PbTe in P6₃/mmc, initially NiAs-type by GFN1-xTB (tight binding) → volume 30.1 A^3/atom; vs measured: PbTe (Fm-3m): volume 33.73 Å³/atom (diffraction)
Co₂N in P4₂/mnm by BLYP → volume 9.8 A^3/atom; vs measured: Co2N (Pnnm): volume 9.52 Å³/atom (diffraction)
Ir₁₀TiTa in Pmmm by PET-OMat-S (machine-learned potential) → volume 14.8 A^3/atom
YGaSnSi in P4/mmm by DFT-HSE06 → volume 21.1 A^3/atom